Calculated properties

Crystal  Space group  System  observed  Theory  Calculated energy gap [eV]
GaIr2SiY  P4/nmm  -  -  HSE12s  0.00
GaOTi3(110) surface  Cmcm  8.9 Å thick  bulk GaOTi3 (Cmcm): band gap = 0 eV (metallic, no gap)  DFT-r2SCAN  0.00